formula & symmetry & case & functional & remark & result & experimental value \\
\hline
HfZrTi2N4 & P4/mmm & neutral Hf vacancy, 32-atom cell & HSE12s & - & density of states N(E) averaged over approximately E_F ± 0.4 eV 0.274 states/eV per atom & - \\
PbSnS2(010) surface & Pmmn, No. 59 & 8.8 Å film & HSE06 & - & E_vac − E_CBM 3.28 eV & - \\
CuSO4 & P2_1/m, No. 11 & - & HLE17 & not the ground state & highest spin magnetic moment among all atomic sites 0.555 μB & CuSO4 (Pnma): ordered moment 1 μB (powder, for Cu, neutron diffraction) \\
MgIn2Se4 & I-4, No. 82 & I_Se, 1 in 20 & r²SCAN & - & lattice parameter a 5.900 Å; c-axis length 11.87 Å; average of the 3 shortest interatomic distances from the doping site 2.959 Å; relative change in volume per atom 2.165 % & - \\
Pd4Au5 & I4/mmm, No. 139 & - & r²SCAN+D3(BJ)-ATM & - & density of states N(E) averaged over approximately E_F ± 0.2 eV 0.462 states/eV per atom & - \\
AgNCO & P2_1/m, No. 11 & - & HLE16 & - & calculated maximum bandgap in the neighbourhood of the Fermi energy 4.618 eV; calculated energy separation between the highest filled and lowest empty states 4.618 eV & - \\
Sc2TiNbGe2(001) surface & P-4m2, No. 115 & 14.6 Å film & LDA & - & work function Φ 3.15 eV & - \\
RuCu3Al8 & Pm-3m, No. 221 & Si_Al, 1 in 32 & HSE12s & - & density of states N(E) averaged over approximately E_F ± 0.4 eV 0.322 states/eV per atom & - \\
TiNbPdZn & P4mm & neutral Pd vacancy, 32-atom cell & HSE06 & - & density of states N(E) averaged over approximately E_F ± 0.4 eV 0.560 states/eV per atom & - \\
YPtAu2 & I-4m2 & neutral Au vacancy (site 2 of 2), 36-atom cell & PBEsol & - & density of states N(E) averaged over approximately E_F ± 0.4 eV 0.331 states/eV per atom & - \\
TiVW4N6 & Pm, No. 6 & - & HSE06 & - & density of states N(E) averaged over approximately E_F ± 0.4 eV 0.365 states/eV per atom & - \\
Zr2NiCu(001) surface & P2_1/m, No. 11 & 17.8 Å film & LDA & doubtful: it includes the strain energy of another functional's geometry & surface energy per unit area 2.28 J m-2 & - \\
Sr6IrRhC6P4N2 & Pm, No. 6 & - & HSE06 & doubtful: it includes the strain energy of another functional's geometry & alloy formation enthalpy from the Pm parent compounds Sr3IrC3P2N and Sr3RhC3P2N -8.011 meV atom⁻¹ & - \\
LaAuO3 & P21/m & neutral La-on-Au antisite, 30-atom cell & HSE12 & - & calculated maximum bandgap in the neighbourhood of the Fermi energy 4.065 eV; calculated energy separation between the highest filled and lowest empty states 4.065 eV & - \\
In2AlGa2P3S3 & Pmm2 & - & PET-MAD-S 1.6 (machine-learned potential) & - & Hill-averaged shear modulus G_H 26.21 GPa; polycrystalline Young's modulus (Hill) 66.67 GPa; maximum zone-centre phonon frequency ω_max of the modelled cell 443.8 cm⁻¹; alloy formation enthalpy from the Pmm2 parent compounds In2Ga3P3S3 and In2Al3P3S3 10.65 meV atom⁻¹; isotropic Poisson ratio (VRH) 0.272; polycrystalline longitudinal sound velocity 4.686 km/s & - \\
YbZn11 & I4_1/amd, No. 141 & Au_Zn (site 1 of 3), 1 in 22 & r²SCAN & - & substitution energy -0.60 eV & - \\
CuTiGe & Pnma, No. 62 & - & HSE06 & doubtful: it includes the strain energy of another functional's geometry & formation enthalpy -0.46 eV/atom & - \\
LiH3Si2O6 & Fdd2, No. 43 & - & r²SCAN & doubtful: a label or description may not fit the structure that was computed & mean Li–neighbor distance (5 nearest neighbors) 2.172 Å & - \\
ordered Sc0.5In0.5N & R3m, No. 160 & - & PBEsol & - & calculated maximum bandgap in the neighbourhood of the Fermi energy 0.755 eV; calculated energy separation between the highest filled and lowest empty states 0.755 eV & - \\
Hf3TiS4Se4 & P-3m1, No. 164 & Ti_i⁰, 36-atom cell, from the pure elements & r²SCAN & doubtful: it includes the strain energy of another functional's geometry & energy of formation -1.12 eV & - \\
MgPbSn4Se6 & P2/m & neutral Sn vacancy (site 2 of 2), 24-atom cell & PBEsol & - & calculated energy separation between the highest filled and lowest empty states 0.000 eV & - \\
Nb2TaW6 & C2/m, No. 12 & - & PET-OMat-S (machine-learned potential) & - & V/N 16.8 Å³ per atom & - \\
MnFeSi2 & Fm-3m & - & HSE06 & - & density of states N(E) averaged over approximately E_F ± 0.4 eV 0.477 states/eV per atom & - \\
K2PtCl6-type K2RuBr6 & - & Se_Br, 1 in 24 & HSE06 & doubtful & total magnetic moment per cell 5 μB; highest spin magnetic moment among all atomic sites 1.637 μB & - \\
Mn2Pt5Zn & - & (100) thin film, about 8 Å thick ({110} on the underlying cubic axes), with Cr for the outermost Mn & BEEF-vdW & - & work function Φ 4.88 eV & - \\
ordered W0.4Mo0.6 & - & (110) thin film, about 9 Å thick & PBEsol & - & density of states N(E) averaged over approximately E_F ± 0.2 eV 0.817 states/eV per atom & - \\
Ba6Ni5O15 & R32, No. 155 & Co_Ni (site 2 of 3), 1 in 5 & PBEsol & - & total magnetic moment per cell 3 μB; highest spin magnetic moment among all atomic sites 1.610 μB & - \\
Fe2ZnAl & I4/mmm, No. 139 & - & PBEsol+DMFT & - & largest paramagnetic-state d-shell local moment at long times 1.827 μB; max. d-shell μ_inst 2.294 μB & - \\
Sc3ZnAl3Si2 & P-62m & - & MACE-MPA-0 (machine-learned potential) & - & formation enthalpy -0.57 eV/atom & - \\
Hf2NbAl & Cmcm, No. 63 & Nb_Hf⁰, 32-atom cell, from the pure elements & SOGGA11 & doubtful: it includes the strain energy of another functional's geometry & energy of formation -0.03 eV & - \\
Au12Cu3Zn & P4/mmm & neutral Cu vacancy (site 2 of 2), 32-atom cell & optPBE-vdW & - & density of states N(E) averaged over approximately E_F ± 0.4 eV 0.292 states/eV per atom & - \\
CoRu3Cu2Al6 & I4mm & - & mBEEF & doubtful: the average over energy may be far from the value at the Fermi level itself, and can even change the other way & density of states N(E) averaged over approximately E_F ± 0.4 eV 0.285 states/eV per atom & - \\